Al₂GeTe (space group I-42d) | r2SCAN meta-GGA | Debye velocity v_D 3.18 km/s | fastest elastic wave speed in any crystal direction 5.31 km/s | slowest speed of sound in any crystal direction 2.37 km/s | polycrystalline acoustic impedance 19.8 MRayl | Cahill's glass limit of the phonon thermal conductivity at 300 K 0.62 W/m-K
pyrite-type ZnSe₂ | r2SCAN meta-GGA | Debye velocity v_D 2.49 km/s | fastest elastic wave speed in any crystal direction 4.59 km/s | slowest speed of sound in any crystal direction 1.73 km/s | polycrystalline acoustic impedance 25.1 MRayl | Cahill's glass limit of the phonon thermal conductivity at 300 K 0.61 W/m-K
zinc-blende AlN | r2SCAN meta-GGA | Debye velocity v_D 6.92 km/s | fastest elastic wave speed in any crystal direction 12.03 km/s | slowest speed of sound in any crystal direction 4.73 km/s | polycrystalline acoustic impedance 35.5 MRayl | Cahill's glass limit of the phonon thermal conductivity at 300 K 1.66 W/m-K [experiment: AlN (P63mc): mean speed of sound = 7.092 km/s (single crystal, average of measured single-crystal elastic constants)]
HfVO₄ (space group P2/c) | r2SCAN+U | Debye velocity v_D 4.03 km/s | fastest elastic wave speed in any crystal direction 7.73 km/s | slowest speed of sound in any crystal direction 3.38 km/s | polycrystalline acoustic impedance 55.0 MRayl | Cahill's glass limit of the phonon thermal conductivity at 300 K 1.33 W/m-K
Mg₂Sn₃O₈ (space group P6₃mc) | r2SCAN meta-GGA | Debye velocity v_D 3.65 km/s | fastest elastic wave speed in any crystal direction 7.29 km/s | slowest speed of sound in any crystal direction 2.82 km/s | polycrystalline acoustic impedance 34.8 MRayl | Cahill's glass limit of the phonon thermal conductivity at 300 K 1.15 W/m-K
Ag₂MgGeO₄ (space group I-4) | r2SCAN meta-GGA | Debye velocity v_D 1.61 km/s | fastest elastic wave speed in any crystal direction 5.15 km/s | slowest speed of sound in any crystal direction 1.01 km/s | polycrystalline acoustic impedance 26.1 MRayl | Cahill's glass limit of the phonon thermal conductivity at 300 K 0.67 W/m-K
rock-salt CaO (space group Fm-3m) | r2SCAN meta-GGA | Debye velocity v_D 5.45 km/s | fastest elastic wave speed in any crystal direction 8.29 km/s | slowest speed of sound in any crystal direction 4.85 km/s | polycrystalline acoustic impedance 27.7 MRayl | Cahill's glass limit of the phonon thermal conductivity at 300 K 1.33 W/m-K
Mg₂Si (space group Fm-3m) | r2SCAN meta-GGA | Debye velocity v_D 5.56 km/s | fastest elastic wave speed in any crystal direction 8.00 km/s | slowest speed of sound in any crystal direction 5.01 km/s | polycrystalline acoustic impedance 15.9 MRayl | Cahill's glass limit of the phonon thermal conductivity at 300 K 1.07 W/m-K [experiment: mean speed of sound = 5.35 km/s (resonant ultrasound)]
ScV₂O₆ (space group Cm) | r2SCAN+U | Debye velocity v_D 3.19 km/s | fastest elastic wave speed in any crystal direction 7.57 km/s | slowest speed of sound in any crystal direction 1.76 km/s | polycrystalline acoustic impedance 17.4 MRayl | Cahill's glass limit of the phonon thermal conductivity at 300 K 1.00 W/m-K
Sr₂TeBr₂ (space group P-3m1) | r2SCAN+rVV10 | Debye velocity v_D 1.78 km/s | fastest elastic wave speed in any crystal direction 3.69 km/s | slowest speed of sound in any crystal direction 0.99 km/s | polycrystalline acoustic impedance 14.0 MRayl | Cahill's glass limit of the phonon thermal conductivity at 300 K 0.33 W/m-K
CuSbS2 (space group Pnma) | r2SCAN+D3 | Debye velocity v_D 2.75 km/s | fastest elastic wave speed in any crystal direction 4.80 km/s | slowest speed of sound in any crystal direction 2.28 km/s | polycrystalline acoustic impedance 22.2 MRayl | Cahill's glass limit of the phonon thermal conductivity at 300 K 0.65 W/m-K
kyawthuite (BiSbO4) (space group C2/c) | r2SCAN meta-GGA | Debye velocity v_D 2.98 km/s | fastest elastic wave speed in any crystal direction 6.19 km/s | slowest speed of sound in any crystal direction 1.88 km/s | polycrystalline acoustic impedance 39.2 MRayl | Cahill's glass limit of the phonon thermal conductivity at 300 K 0.93 W/m-K
ordered CuTe₀.₅Se₁.₅ (space group Cc) | r2SCAN meta-GGA | Debye velocity v_D 1.94 km/s | fastest elastic wave speed in any crystal direction 3.94 km/s | slowest speed of sound in any crystal direction 1.09 km/s | polycrystalline acoustic impedance 19.9 MRayl | Cahill's glass limit of the phonon thermal conductivity at 300 K 0.46 W/m-K
CaSc₂O₄ (space group Pnma) | r2SCAN meta-GGA | Debye velocity v_D 5.36 km/s | fastest elastic wave speed in any crystal direction 9.50 km/s | slowest speed of sound in any crystal direction 4.44 km/s | polycrystalline acoustic impedance 33.2 MRayl | Cahill's glass limit of the phonon thermal conductivity at 300 K 1.43 W/m-K
Na₂PO₃ (space group C2/m) | r2SCAN meta-GGA | Debye velocity v_D 3.32 km/s | fastest elastic wave speed in any crystal direction 6.93 km/s | slowest speed of sound in any crystal direction 2.33 km/s | polycrystalline acoustic impedance 14.4 MRayl | Cahill's glass limit of the phonon thermal conductivity at 300 K 1.02 W/m-K
Li₂MgCdP₂ (space group I-42d) | r2SCAN meta-GGA | Debye velocity v_D 4.06 km/s | fastest elastic wave speed in any crystal direction 6.05 km/s | slowest speed of sound in any crystal direction 3.61 km/s | polycrystalline acoustic impedance 19.3 MRayl | Cahill's glass limit of the phonon thermal conductivity at 300 K 0.94 W/m-K
CuHg2GaS4 (space group I-42m) | r2SCAN meta-GGA | Debye velocity v_D 2.10 km/s | fastest elastic wave speed in any crystal direction 4.19 km/s | slowest speed of sound in any crystal direction 1.49 km/s | polycrystalline acoustic impedance 24.8 MRayl | Cahill's glass limit of the phonon thermal conductivity at 300 K 0.52 W/m-K
ordered Hg₀.₈Zn₀.₂S (space group R3m) | r2SCAN meta-GGA | Debye velocity v_D 1.72 km/s | fastest elastic wave speed in any crystal direction 3.88 km/s | slowest speed of sound in any crystal direction 1.14 km/s | polycrystalline acoustic impedance 24.0 MRayl | Cahill's glass limit of the phonon thermal conductivity at 300 K 0.42 W/m-K
BaZrSi₃O₉ (space group P-6c2) | r2SCAN meta-GGA | Debye velocity v_D 4.10 km/s | fastest elastic wave speed in any crystal direction 7.05 km/s | slowest speed of sound in any crystal direction 3.63 km/s | polycrystalline acoustic impedance 25.9 MRayl | Cahill's glass limit of the phonon thermal conductivity at 300 K 1.11 W/m-K
Hf₂ZrSi₂ (space group P4/mbm) | r2SCAN meta-GGA (remark: metallic, and in good metals electrons carry most of the heat) | Debye velocity v_D 3.61 km/s | fastest elastic wave speed in any crystal direction 5.78 km/s | slowest speed of sound in any crystal direction 2.74 km/s | polycrystalline acoustic impedance 50.5 MRayl | Cahill's glass limit of the phonon thermal conductivity at 300 K 0.87 W/m-K
TiO2-II (space group Pbcn) | r2SCAN meta-GGA | Debye velocity v_D 5.19 km/s | fastest elastic wave speed in any crystal direction 9.75 km/s | slowest speed of sound in any crystal direction 4.09 km/s | polycrystalline acoustic impedance 39.1 MRayl | Cahill's glass limit of the phonon thermal conductivity at 300 K 1.51 W/m-K
Hg₂BeTe₃ (space group Cmc2₁) | r2SCAN+rVV10 | Debye velocity v_D 1.82 km/s | fastest elastic wave speed in any crystal direction 3.54 km/s | slowest speed of sound in any crystal direction 1.47 km/s | polycrystalline acoustic impedance 23.4 MRayl | Cahill's glass limit of the phonon thermal conductivity at 300 K 0.36 W/m-K
Li₂Si₂O₅ (space group Ccc2) | r2SCAN meta-GGA | Debye velocity v_D 5.11 km/s | fastest elastic wave speed in any crystal direction 8.54 km/s | slowest speed of sound in any crystal direction 4.03 km/s | polycrystalline acoustic impedance 19.3 MRayl | Cahill's glass limit of the phonon thermal conductivity at 300 K 1.43 W/m-K
AgIn₃P₂Te₂ (space group P-4m2) | r2SCAN meta-GGA | Debye velocity v_D 2.18 km/s | fastest elastic wave speed in any crystal direction 4.07 km/s | slowest speed of sound in any crystal direction 1.60 km/s | polycrystalline acoustic impedance 20.9 MRayl | Cahill's glass limit of the phonon thermal conductivity at 300 K 0.44 W/m-K